Compound; Space group; System; Functional; Remark; Result; experimental value
Ni4Pd4Rh(100) surface; No. 139; 7.9 Å film; PBEsol+DMFT; -; "largest screened d-shell local moment in the paramagnetic phase 0.606 Bohr magnetons; maximum instantaneous local moment of a d shell 1.266 Bohr magnetons; quasiparticle mass renormalisation 2.170"; -
LaCN2F; Cmcm; (100) surface, 5.8 Å film; optPBE-vdW; -; calculated energy gap 2.83 eV; -
MoNbCr2N4; No. 156; neutral native nitrogen interstitial (N(i)), 32-atom cell; PBEsol+DMFT; -; "largest screened d-shell local moment in the paramagnetic phase 1.055 Bohr magnetons; maximum instantaneous local moment of a d shell 2.188 Bohr magnetons"; -
antifluorite Mg2Ge; Fm-3m; -; HSE06 hybrid DFT; doubtful: the k-mesh, or the interpolation on it, may be too coarse; "calculated largest Eg near the Fermi energy 0.538 eV; calculated gap between the highest occupied and lowest unoccupied levels 0.538 eV"; band gap = 0.57 eV (optical indirect gap)
Sn2Si4CGe5; No. 146; -; r2SCAN+SOC; -; N(E) within ~0.4 eV of EF 0.099 states/eV per atom; -
GaZn2AgO4; No. 121; neutral antisite gallium on the silver sublattice (GaAg), 32-atom cell; r2SCAN meta-GGA; -; "mean radial shift ⟨Δr⟩ of the defect's first neighbours (negative if inward) -0.321 Å; largest displacement magnitude among host-lattice atoms 0.328 Å"; -
Pd12MnSb3; No. 123; neutral vacancy on the palladium sublattice (VPd) (site 2 of 5), 32-atom cell; PBEsol+DMFT; -; "largest screened d-shell local moment in the paramagnetic phase 4.083 Bohr magnetons; maximum instantaneous local moment of a d shell 4.154 Bohr magnetons"; -
Rb2NaMnF6; I4/mmm; (100) surface, 11.7 Å film; HSE06 hybrid DFT; -; calculated energy gap 3.60 eV; -
In2Ga2P3Sb; P3m1; Ge substituting for P (site 1 of 3), 1 in 12; r2SCAN meta-GGA; doubtful; substitutional energy 1.18 eV; -
CrO2F2; No. 14; substitutional vanadium on the chromium site, 1 in 8; HSE06 hybrid DFT; doubtful: it includes the strain energy of another functional's geometry; substitutional energy -1.84 eV; -
CuBa2PoO6; No. 225; substitutional phosphorus on the polonium site (PPo), 1 in 4; r2SCAN meta-GGA; -; "length of lattice vector a 8.192 Å; doped-site bond distance d_avg, averaged over the 6 nearest neighbours 1.709 Å; volumetric strain based on volume per atom -2.461 %"; -
EuAl2Ge2; P-3m1; neutral Ge-on-Al antisite, 30-atom cell, from the pure elements; MACE-MPA-0 (machine-learned potential); -; E_form 0.66 eV; -
Al6NiRh3; No. 156; neutral antisite nickel on the rhodium sublattice (NiRh) (site 2 of 3), 30-atom cell, from the pure elements; PET-OMat-S (machine-learned potential); -; E_form 0.59 eV; -
V2ScLaO8; No. 119; -; PBEsol+U; -; energy relative to the composition-weighted average of LaVO4 and ScVO4 in their I41/amd forms 60.04 meV atom⁻¹; -
MnSrTeO6; No. 149; neutral native strontium interstitial (Sr(i)), 27-atom cell; r2SCAN+rVV10; -; "net spin magnetisation per cell 11 Bohr magnetons; maximum local spin moment 3.387 Bohr magnetons"; -
langasite-type Ca3Al3Si2TaO14; -; -; HSE06 hybrid DFT; -; "calculated largest Eg near the Fermi energy 6.429 eV; calculated gap between the highest occupied and lowest unoccupied levels 6.429 eV"; -
PdPt3W2; No. 25; -; PET-OMAD-S (machine-learned potential); without LO-TO splitting; highest phonon wavenumber at q = 0 (without LO–TO splitting) 210 cm⁻¹; -
InGaTe2; -; neutral Te-on-Ga antisite in a sheet, 36-atom cell; HSE06 hybrid DFT; -; E_vac − EF 4.70 eV; -
MnCaGe2O7; No. 5; neutral vacancy on the oxygen sublattice (VO) (site 2 of 4), 33-atom cell; r2SCAN+rVV10; -; "net spin magnetisation per cell 11 Bohr magnetons; maximum local spin moment 3.309 Bohr magnetons"; -
NiCu3Co2W2; No. 69; -; r2SCAN meta-GGA; -; Debye temperature from elastic wave velocities 263.8 K; -
Pt2FeTa; No. 123; neutral antisite platinum on the iron sublattice (PtFe), 32-atom cell, from the pure elements; DFT (PBEsol); -; E_form -0.39 eV; -
YbMnSb2; P4/nmm; Mo substituting for Mn, 1 in 8; DFT (PBEsol); doubtful: the moment doesn't fit the electron count, so bands are partly filled on this k-mesh; "net spin magnetisation per cell 1.427 Bohr magnetons; maximum local spin moment 3.368 Bohr magnetons"; -
Al6CuCoPt4; No. 139; -; r2SCAN-L; doubtful: it includes the strain energy of another functional's geometry; ΔEf -0.72 eV per atom; -
AlAgSTe; No. 24; substitutional iodine on the tellurium site (ITe), 1 in 8; HSE06 hybrid DFT; doubtful: it includes the strain energy of another functional's geometry; substitutional energy 1.63 eV; -
KAs2; No. 12; substitutional strontium on the potassium site (SrK), 1 in 12; r2SCAN meta-GGA; -; substitutional energy -0.02 eV; -
BiSn3LiTe5(11-20) surface; No. 160; 8.8 Å film; DFT (PBEsol); -; electron affinity 4.02 eV; -
Hf3Ti2Se10; P-3m1; neutral Se vacancy (site 2 of 5), 45-atom cell, from the pure elements; rVV10; -; E_form 1.86 eV; -
Ta3Si2; P4/mbm; neutral Si vacancy, 30-atom cell; r2SCAN meta-GGA; -; N(E) within ~0.4 eV of EF 0.421 states/eV per atom; -
Hf3ZrN4; P-6m2; C substituting for N (next to 6 Hf), 1 in 16; DFT (PBEsol); -; N(E) within ~0.4 eV of EF 0.245 states/eV per atom; -
Al4Ga2AuLa; No. 123; substitutional mercury on the gallium site (HgGa), 1 in 8; r2SCAN meta-GGA; -; substitutional energy 0.21 eV; -
TaCaGe; No. 129; -; DFT (PBEsol); without LO-TO splitting; highest phonon wavenumber at q = 0 (without LO–TO splitting) 223 cm⁻¹; -
HfZnN2(110) surface; No. 122; 9.9 Å film; DFT (PBEsol); -; surface formation energy 1.77 J/m^2; -